Computed values

crystal	space group	case	expt.	method	remark	result
B20 cobalt monosilicide	-	(001)-plane biaxial strain: -0.5%	-	PBEsol	-	lowest zone-center optical phonon frequency (negative if imaginary) 204.8 cm⁻¹
cubic sodium molybdenum oxide (NaMo2O4)	Fd-3m, No. 227	-	-	LDA	not the ground state	density of states within about 0.4 eV of the Fermi energy 0.742 states/eV per atom; spin polarisation near the Fermi level 37.08 %; highest spin magnetic moment among all atomic sites 0.679 μ_B
1T-NbSe2	P-3m1	-1.5% biaxial strain in the (0001) plane	unstrained NbSe2 (P-6m2): volume = 21.56 Å³/atom (diffraction)	optB88-vdW	-	average volume per atom 22.1 Å³/atom
rock salt baria	-	-	-	PBEsol	-	harmonic mean of the directional hole effective masses 0.974 mₑ
monoclinic titanium platinum cobalt silicide (TiPt2CoSi4)	Pm, No. 6	+0.75% [010] uniaxial strain	-	PBE	-	maximum first-shell Co–neighbour separation r_max 2.438 Å; average lateral strain -0.256 %
orthorhombic In2AlP2Sb	Imm2, No. 44	(100)-plane biaxial strain: -0.75%	-	PBEsol	-	E_strain 1.140 meV per atom; average in-plane stress (σxx + σyy)/2 (tensile > 0) -0.926 GPa
cubic intermetallic LiNiAl2	Fm-3m, No. 225	in the unit cell of LiIrAl2	-	PBE	-	magnetization M 0.00 μ_B/atom
cubic intermetallic TiMo	Pm-3m, No. 221	-	-	EAM (force field)	-	shear modulus (VRH average) 85.55 GPa; E_Hill 221.2 GPa; energy per atom referenced to the Cmmm structure 61.55 meV per atom
trigonal indium aluminum nitride (InAlN2)	P3m1, No. 156	-	-	PET-OMat-S+D3(BJ) (machine-learned potential)	-	formation enthalpy -0.68 eV/atom
monoclinic yttrium scandium gallium nitride (YSc3GaN5)	Cm, No. 8	-	-	PET-OMat-S (machine-learned potential)	-	lowest zone-center optical phonon frequency (negative if imaginary) 72.40 cm⁻¹
monoclinic Sb4S3Te3	C2/m, No. 12	-	-	MACE-MPA-0+D3(BJ) (machine-learned potential)	without LO-TO splitting	highest Γ-point phonon frequency 238 cm⁻¹
rock-salt ScN	Fm-3m	+3% biaxial strain in the (001) plane	-	SevenNet-0 (machine-learned potential)	-	E_strain 19.17 meV per atom; average in-plane stress (σxx + σyy)/2 (tensile > 0) 8.933 GPa
trigonal GeSi7C8	P3m1, No. 156	-0.75% [0001] uniaxial strain	-	PET-OMat-S (machine-learned potential)	-	E_strain 0.986 meV per atom; uniaxial stress (+ tensile, − compressive) -3.924 GPa
tsumoite (bismuth monotelluride)	-	(0001)-plane biaxial strain: +2.4%	unstrained BiTe (P-3m1): a = 6.47 Å (298 K); unstrained BiTe (tsumoite, P-3m1): density = 8.23 g/cm³ (calculated from X-ray cell)	PBE+D3(BJ)	-	cell length a 4.533 Å; lattice constant c 23.16 Å; volumetric mass density 8.137 g/cm³; ⟨dNN⟩ 3.124 Å; smallest first-neighbour distance of tellurium 3.097 Å; maximum first-shell Te–neighbour separation r_max 3.271 Å
3R-molybdenum(IV) telluride	-	-	MoTe2 (P21/m): formation enthalpy = -84 kJ/mol (powder, 298.15 K, quoted from O'Hare and Hope)	RPBE	doubtful: it includes the strain energy of another functional's geometry	formation enthalpy -0.25 eV/atom
trigonal lanthanum lutetium oxide	P3m1, No. 156	(0001)-plane biaxial strain: -0.75%	-	PW91	-	E_strain 1.481 meV per atom; average in-plane stress (σxx + σyy)/2 (tensile > 0) -2.006 GPa
orthorhombic intermetallic Ag7Cd	Cmmm, No. 65	-	-	r2SCAN	-	density of states within about 0.2 eV of the Fermi energy 0.258 states/eV per atom
rhombohedral manganese nickel titanium oxide (MnNiTi2O6)	R3, No. 146	shear strain of +3.38% between the [11-20] and [0001] directions	-	PET-OMat-S (machine-learned potential)	-	E_strain 2.473 meV per atom; shearing stress 2.138 GPa
trigonal intermetallic Au9Ag2CuIn3	P3m1, No. 156	under 8 GPa pressure	-	PBE	-	average volume per atom 19.3 Å³/atom
rhenium ditelluride	-	two-dimensional crystal	-	PBE	-	density of states within about 0.2 eV of the Fermi energy 0.671 states/eV per atom
tetragonal HfGeSi2O8	I-4m2, No. 119	-	-	MS2	doubtful: it includes the strain energy of another functional's geometry	formation enthalpy -2.64 eV/atom
Ge2Ga2Te5	P-3m1	-1.6% biaxial strain in the (0001) plane	-	LDA	-	calculated VBM–CBM gap 0.00 eV
hexagonal scandium gallium aluminum oxide (Sc2GaAlO6)	P-6m2, No. 187	under 12 GPa pressure	-	PBE	-	harmonic mean of the directional hole effective masses 1.087 mₑ
cubic calcium zirconium trioxide	Pm-3m, No. 221	under 3 GPa pressure	CaZrO3 (Pm-3m) at ambient pressure: volume = 12.99 Å³/atom (diffraction)	LDA	-	average volume per atom 13.1 Å³/atom
tetragonal barium titanium ruthenium oxide (Ba2TiRuO6)	P4/mmm, No. 123	(001)-plane biaxial strain: -0.5%	-	PBE	-	calculated VBM–CBM gap 0.00 eV
trigonal lead tin selenide (PbSn2Se3)	P-3m1, No. 164	-	-	PBE	-	average volume per atom 28.5 Å³/atom
hexagonal tantalum monophosphide	P63/mmc, No. 194	under 5 GPa pressure	-	PBEsol	-	lowest zone-center optical phonon frequency (negative if imaginary) 153.4 cm⁻¹
tetragonal strontium hafnium manganese oxide (Sr3HfMn2O9)	P4mm, No. 99	(001)-plane biaxial strain: -1.5%	-	PET-OMat-S (machine-learned potential)	-	E_strain 5.631 meV per atom; average in-plane stress (σxx + σyy)/2 (tensile > 0) -4.665 GPa
4H-germanium	-	(0001)-plane biaxial strain: -1%	-	PBEsol	-	lowest zone-center optical phonon frequency (negative if imaginary) 46.70 cm⁻¹
tetragonal Ni2Zn2SbAs	P4mm, No. 99	-0.5% [001] uniaxial strain	-	PBEsol	-	cell length a 3.576 Å; lattice constant c 6.835 Å; volumetric mass density 8.454 g/cm³; ⟨dNN⟩ 2.530 Å; smallest first-neighbour distance of arsenic 2.549 Å; maximum first-shell As–neighbour separation r_max 2.604 Å
As4Se4BrClI2	-	two-dimensional crystal, uniaxially strained by +0.75% along a shortest lattice vector	-	TPSS	doubtful: the k-points may have missed a band edge, or a crossing of bands	electron band mass 0.42 mₑ
trigonal Ga3Al3P2As4	P3m1, No. 156	shear strain of +3.38% between the [1-100] and [0001] directions	-	HSE06@PBE	-	calculated VBM–CBM gap 1.72 eV